Simulation summary

* HfMoTc2 (Fm-3m): DFT (r2SCAN) computed band gap Eg 0.00 eV
* ZnGa2O4 spinel: G0W0 with spin-orbit coupling computed band gap Eg 5.06 eV
* alpha-GaGeTe: hybrid DFT (HSE06) computed band gap Eg 0.89 eV
* PuNbO4 (C2/c): hybrid DFT (HSE06) computed band gap Eg 2.64 eV
* β-GaSe: hybrid DFT (HSE06) computed band gap Eg 1.88 eV [observed: band gap = 1.94 eV (photoconductivity onset)]
* Cu2CdSiSe2S2 (C2): hybrid DFT (HSE06) computed band gap Eg 1.87 eV
* ordered Sc0.5Ga0.5N (Pmc2_1): hybrid DFT (HSE06) computed band gap Eg 3.66 eV
* Zr15WO32 (P1): hybrid DFT (HSE06) computed band gap Eg 2.37 eV
* BeCdSi2As4 (I-4): an optimally tuned hybrid with spin-orbit coupling computed band gap Eg 1.79 eV
* Ce3Pt3Sb4 (I-43d): hybrid DFT (HSE06) computed band gap Eg 0.80 eV [observed: band gap = 0.08 eV]
* SrAg2Au (I4/mmm): DFT (PBEsol) computed band gap Eg 0.00 eV
* scheelite LuVO4: r²SCAN+rVV10 computed band gap Eg 2.93 eV [observed: LuVO4 (I41/amd): band gap = 3.79 eV (normal-incidence reflectance maximum)]
* PbCu2SiS4 (P3221): hybrid DFT (HSE06) computed band gap Eg 2.31 eV [observed: PbCu2SiS4 (α, trigonal): band gap = 1.69 eV]
* α-CuInSe2, spin-restricted: DFT (r2SCAN) computed band gap Eg 0.00 eV [observed: CuInSe2 (chalcopyrite, I-42d): band gap = 1.0 eV (298 K)]
* ZrCuSiAs-type LaZnAsO (P4/nmm): an optimally tuned hybrid with spin-orbit coupling computed band gap Eg 1.30 eV [observed: band gap = 1.5 eV (tetragonal ZrCuSiAs-type, quoted from earlier work)]
* Tl2TiO3 (Pnma): DD-r²SCANH with spin-orbit coupling computed band gap Eg 3.34 eV